First-principles data

Crystal; Symmetry; Case; expt.; Functional; Result
Mo₂SeI₂; P1; -; -; HSE06 hybrid DFT; calculated band-gap energy 1.9 eV
AgPt3O6; R-3m; -; -; r2SCAN meta-GGA; ΔHf -0.4 eV atom⁻¹
La₃Au₃Sb₄; I4̄3d; compare: elements; band gap = 0.15 eV (polycrystal, optical reflectivity); RPBE; RPBE band gap 0.59 eV
Mn₁₆O₃₁; Cm; -; -; r2SCAN+U; "elastic shear modulus 68 GPa; modulus of elasticity 171 GPa"
Gd₇Pt₆Bi₇; R3; -; -; r2SCAN meta-GGA; ΔHf -1.1 eV atom⁻¹
SnSO4; C2221; -; SnSO4 (Pnma): formation enthalpy = -887 kJ/mol; DFT (PBE); ΔHf -1.3 eV atom⁻¹
LiBaF₃; Pm3̄m; -; optical gap = 10.08 eV (single crystal, VUV absorption edge); PBE0; calculated band-gap energy 9.5 eV
LaAu₂Al₂; P4/nmm; -; -; r2SCAN meta-GGA; "elastic shear modulus 42 GPa; modulus of elasticity 111 GPa"
CsTlO; C2/m; -; -; HSE06 hybrid DFT; calculated band-gap energy 2.2 eV
KCN; R3m; -; KCN (Fm-3m): formation enthalpy = -113 kJ/mol (298 K); r2SCAN meta-GGA; ΔHf -0.3 eV atom⁻¹
PdZrF₆; R3̄; -; -; r2SCAN meta-GGA; volume per atom 15 Å3/atom
ZrZn; R3̄m; -; -; r2SCAN+rVV10; magnetic moment per atom 0.1 μB/atom
Sr₂Ca₃Y₄O₁₁; C2/m; -; -; DFT (PBE); calculated band-gap energy 3.5 eV
CsCoS₂; I4̄2d; -; -; r2SCAN meta-GGA; magnetic moment per atom 0.0 μB/atom
IrB₃S₃; R3̄; -; -; r2SCAN meta-GGA; "theoretical density 6.29 g/cc; E_compound − E_competing phases 210 meV atom⁻¹; cohesive energy 5.17 eV atom⁻¹"
WMoRe₂; Fm3̄m; -; -; r2SCAN meta-GGA; "theoretical density 17.71 g/cc; E_compound − E_competing phases 83 meV atom⁻¹; cohesive energy 7.11 eV atom⁻¹; Fermi-level density of states 0.79 per eV per atom"